PET-OMat-S (machine-learned potential) run on NaBaAs [P4/nmm] finished: energy of formation = -0.8 eV/atom
PET-OMat-S+D3(BJ) (machine-learned potential) run on LiNbO2 [P63/mmc], +2% biaxial strain in the (10-10) plane finished: volume = 10 Å³/atom; vs observed: unstrained LiNbO2 (P63/mmc): volume 9.66 Å³/atom (diffraction)
DFT-HSE06 run on rhombohedral La₂MnSn [R3m] (remark: not the ground state) finished: density of states within about 0.2 eV of the Fermi level = 0.777 states/eV per atom, spin polarisation near the Fermi level = -27.27 %, largest spin moment on one atom = 4.442 μB
r2SCAN+D4 run on triclinic La₂TeSeO₆F₂ [P1] (remark: doubtful: it includes the strain energy of another functional's geometry) finished: energy of formation = -2.6 eV/atom
DFT-PBEsol run on monoclinic AgSbO₃ (silver antimonate) [C2/m] finished: lowest optical phonon at the zone centre (negative if imaginary) = 60.51 cm⁻¹
BEEF-vdW run on Co2PtNiAl2 [P4mm] finished: calculated band gap = 0.0 eV
PET-OMAD-S (machine-learned potential) run on hexagonal SrAu₃Ga₂ [P6/mmm] finished: shear modulus (Hill average) = 27.27 GPa, Young's modulus (Hill average) = 73.81 GPa, elastic constant C11 = 107.5 GPa, elastic constant C12 = 55.85 GPa, elastic constant C13 = 74.34 GPa, elastic constant C33 = 158.4 GPa
DFT-r2SCAN run on cubic VIr [Pm-3m] (remark: without LO-TO splitting) finished: top optical phonon = 194 cm-1
DFT-PBEsol run on tetragonal W₂Nb₂Ge₃Si₅ [P4mm] finished: volume = 14 Å³/atom
DFT-r2SCAN run on cubic Sr₆AlFeO₂ [Fm-3m] (remark: doubtful: the run may have ended in a false, metastable or unconverged electronic or spin state) finished: highest zone-centre vibration of the computed cell = 236.6 cm⁻¹
revPBE0 run on rhombohedral WMoO₆ [R3m], external pressure of 8 GPa (remark: without LO-TO splitting) finished: top optical phonon = 1134 cm-1
r2SCAN+rVV10 run on rhombohedral SnAs₂Se₂Te₂ [R3m], same cell size and shape as SnSb₂Se₂Te₂ finished: lowest optical phonon at the zone centre (negative if imaginary) = -99.23 cm⁻¹
DFT-HSE06 run on hexagonal Sc₂GeS [P6₃/mmc] finished: volume = 20 Å³/atom
HSE06+D3(BJ) run on orthorhombic RuNO₂F₆ [Cmmm], external pressure of 6 GPa (remark: without LO-TO splitting) finished: top optical phonon = 2543 cm-1
DFT-HSE06 run on Mg4Ag3In [P4/mmm] (remark: without LO-TO splitting) finished: top optical phonon = 248 cm-1
MACE-MPA-0 (machine-learned potential) run on monoclinic BaBeGeO₄ [Cm] finished: volume = 15 Å³/atom
DD-r2SCANH run on trigonal Ba₂SH₂ [P-3m1], external pressure of 4.5 GPa finished: calculated smallest direct gap = 4.026 eV
LDA (VWN) run on cubic Ba₂ZrPbO₆ [Fm-3m] finished: calculated band gap = 2.2 eV
DFT-PBEsol run on monoclinic LaAlTe₂ [Pm] finished: lowest optical phonon at the zone centre (negative if imaginary) = 76.38 cm⁻¹
rVV10 run on monoclinic HfZrTiS₂Se₄ [Cm] finished: volume = 24 Å³/atom
DFT-HSE06 run on trigonal MgCd₃S₃Se [P3m1], (0001)-plane biaxial strain: -2.4% finished: calculated band gap = 1.9 eV
DFT-r2SCAN run on hexagonal AuNiO₂ [P6₃/mmc], same cell size and shape as AuRhO₂ finished: mean distance to the nearest neighbour = 2.050 Å, mean distance from the Ni site to its 6 nearest neighbours = 2.044 Å
PET-OMat-S (machine-learned potential) run on monoclinic Cu₂NiSiO₄ [P2/m] finished: shear modulus (Hill average) = 70.05 GPa, Young's modulus (Hill average) = 184.7 GPa, Poisson's ratio (Hill average) = 0.318, longitudinal speed of sound in a polycrystal = 6.857 km/s, transverse speed of sound in a polycrystal = 3.541 km/s, elastic Debye temperature = 542.0 K
rev-vdW-DF2 run on tetragonal TaNbCu₃Al₃ [P4mm] (remark: doubtful: it includes the strain energy of another functional's geometry) finished: energy of formation = 0.0 eV/atom
DFT-r2SCAN run on HfMoC2 [P63/mmc] finished: density = 11.08 g/cm³, mean distance to the nearest neighbour = 2.222 Å, lattice constant a = 3.125 Å, lattice constant c = 10.58 Å, mean distance from the Hf site to its 6 nearest neighbours = 2.268 Å
HSE06+D3(BJ) run on trigonal Rh₃P₃I₅Cl [P31m] finished: volume = 23 Å³/atom
HSE06+D3 run on BiSBr [P21/m], +1.6% biaxial strain in the (100) plane, other dimensions held finished: mean distance to the nearest neighbour = 2.735 Å, shortest distance from S to its first shell of neighbours = 2.594 Å, longest distance from S to its first shell of neighbours = 2.747 Å
DFT-r2SCAN run on orthorhombic HgCd₄Se₄Te [Imm2] finished: volume = 30 Å³/atom
GLLB-SC run on chalcopyrite silver thiogallate [I-42d] finished: calculated smallest direct gap = 2.305 eV; vs observed: band gap 2.7 eV (chalcopyrite, 298 K)
SevenNet-l3i5 (machine-learned potential) run on rhombohedral RbAg₂RhF₆ [R-3], (11-20)-plane biaxial strain: +1.6%, cell clamped out of plane finished: energy relative to the unstrained cell = 2.040 meV/atom, mean in-plane stress, positive in tension = 1.129 GPa
r2SCAN+D3(BJ) run on CaGeAs2O8 [C2/m] finished: hole mass (harmonic mean over directions) = 1.943 m_e
HLE16 run on KIF6 [R-3] (remark: doubtful) finished: hole mass (harmonic mean over directions) = 6.328 m_e